According to r²SCAN, magnesium aluminium oxide spinel (space group Fd-3m) (remark: without LO-TO splitting) has a top zone-centre optical mode of 775 cm⁻¹. In experiments on MgAl2O4 (Fd-3m), the highest zone-centre phonon is 768 cm⁻¹ (cubic spinel, single crystal, confocal Raman).